Calculated properties

We ran PBEsol on CaPbS2 in C2/m and found that its mean distance between the calcium site and the 6 closest atoms is 2.837 Å.
When Al3AsSb2 in P-3m1 is calculated with PET-MAD-S 1.6 (machine-learned potential), the lowest Γ-point phonon frequency excluding acoustic modes (imaginary reported as negative) is 65.27 cm-1.
When Ru7Pd in Im-3m is calculated with PBEsol, the lowest Γ-point phonon frequency excluding acoustic modes (imaginary reported as negative) is -265.9 cm-1.
We ran r2SCAN0 on MgP2O6 (magnesium metaphosphate) in P-31m and found that its computed Eg (direct) is 10.00 eV.
When RbLiZn3O4 in Cm is calculated with PBEsol, the lowest Γ-point phonon frequency excluding acoustic modes (imaginary reported as negative) is 92.10 cm-1, the average electronic part of the relative permittivity is 4.168 and the isotropically averaged refractive index n(λ → ∞) is 2.042.
We ran r2SCAN+D4 on Ga2Al2PAs3 in Fmm2 (+1.5% biaxial strain in the (001) plane) and found that its mean atomic volume is 22 Å³ per atom.
We ran HSE06 on ScGaN2 in Cm (-1% uniaxial strain along [010]) and found that its computed band gap is 3.1 eV.
We ran PBEsol on PbTaO3 in Pm-3m and found that its near-Fermi-level density of states (DOS, window half-width ≈ 0.2 eV) is 0.421 states/eV per atom.
When SrPdCu2 in R-3m (on the lattice of SrAgCu2) is calculated with WC, the average vF is 6.505 10⁵ m/s.
We ran r2SCAN on Mg2CdZn2Se5 in Imm2 and found that its lowest Γ-point phonon frequency excluding acoustic modes (imaginary reported as negative) is 40.14 cm-1, its mean κ_lat (T = 300 K) is 7.106 W/mK and its isotopically pure lattice thermal conductivity κ_pure at 300 K, averaged over x, y and z is 7.415 W/mK.
We ran PBEsol on SrCuAs in P6_3/mmc and found that its elastic constant C33 is 87.30 GPa, its elastic constant C44 is 39.25 GPa, its νH is 0.219, its polycrystalline longitudinal sound velocity is 4.662 km/s, its transverse elastic wave velocity in the polycrystal is 2.796 km/s and its θD^el is 329.9 K.
We ran r2SCAN-L on FeAu3 in Pmmn (remark: doubtful: it includes the strain energy of another functional's geometry) and found that its heat of formation is 0.2 eV per atom.
When Y2CoPtB in P4/mmm is calculated with PBEsol, the B0 is 114 GPa.
We ran PBEsol+SOC on CoAl (cobalt monoaluminide) in P2_13 and found that its near-Fermi-level density of states (DOS, window half-width ≈ 0.4 eV) is 0.951 states/eV per atom.
We ran GW (G₀W₀@HSE06) on BaGe2Br6 in C2/m and found that its computed band gap is 3.8 eV.
As measured, ZnAl2S4 (Fd-3m) has a volume of 17.88 Å³/atom (diffraction). When ZnAl2S4 (zinc aluminum sulfide) in P-42m is calculated with r2SCAN, the mean atomic volume is 21 Å³ per atom.
When LuSbI6 in C2 is calculated with r2SCAN+D3(BJ), the a is 7.453 Å, the unit cell dimension b is 12.90 Å, the lattice parameter c is 7.392 Å, the calculated density is 5.241 g/cc, the avg. NN distance rNN is 2.979 Å and the cell angle beta (conventional cell) is 109.4 degrees.
When Cu2ZnPbSe4 in I-42m is calculated with vdW-DF3-opt1 (remark: doubtful: it includes the strain energy of another functional's geometry), the heat of formation is -0.3 eV per atom.
We ran PET-MAD-S 1.6 (machine-learned potential) on Ga4AlP2Sb3 in Cm and found that its mean atomic volume is 25 Å³ per atom.
When LuAuOSe in Cmme is calculated with HSE06, the heat of formation is -2.0 eV per atom.
We ran LDA on TeSeO6 in R-3 (remark: doubtful) and found that its average electronic part of the relative permittivity is 6.123 and its isotropically averaged refractive index n(λ → ∞) is 2.474.
When LaRhF6 in R-3 is calculated with PBEsol, the computed Eg (direct) is 1.934 eV.
When Ti4C2PS in P-6m2 is calculated with SOGGA11, the mean atomic volume is 13 Å³ per atom.
We ran HSE06 on Sr6SnGeO2 in Fm-3m and found that its computed band gap is 0.2 eV.
When Pb5CdS6 in C2/m is calculated with PBEsol (remark: doubtful), the static εr is 99.
When CsRb3K2As2 in P3m1 is calculated with LDA, the near-Fermi-level density of states (DOS, window half-width ≈ 0.2 eV) is 0.620 states/eV per atom.
We ran r2SCAN on cubic trihafnium tetranitride in I-43d (+3% uniaxial strain along [110]) and found that its lowest Γ-point phonon frequency excluding acoustic modes (imaginary reported as negative) is 85.30 cm-1, its average electronic part of the relative permittivity is 10.01 and its isotropically averaged refractive index n(λ → ∞) is 3.164.
We ran r2SCAN on AuSn in P6/mmm (on the lattice of CuSn) (remark: doubtful) and found that its near-Fermi-level density of states (DOS, window half-width ≈ 0.2 eV) is 0.350 states/eV per atom.
We ran PBEsol on TaN (tantalum(III) nitride) in I4_1md (+0.8% biaxial strain in the (001) plane) and found that its strain energy Es is 3.369 meV atom⁻¹ and its average in-plane stress (tensile positive) is 6.786 GPa.
We ran PET-MAD-S 1.6 (machine-learned potential) on VP2 (vanadium diphosphide) in C2/m (-1.6% uniaxial strain along [001]) and found that its lowest Γ-point phonon frequency excluding acoustic modes (imaginary reported as negative) is 208.3 cm-1.
We ran PBEsol on Cu2ScAlS3Se in P1 and found that its B0 is 63 GPa.
We ran r2SCAN on MgCd3S3Se in P3m1 (at 1 GPa) and found that its lowest Γ-point phonon frequency excluding acoustic modes (imaginary reported as negative) is 31.42 cm-1.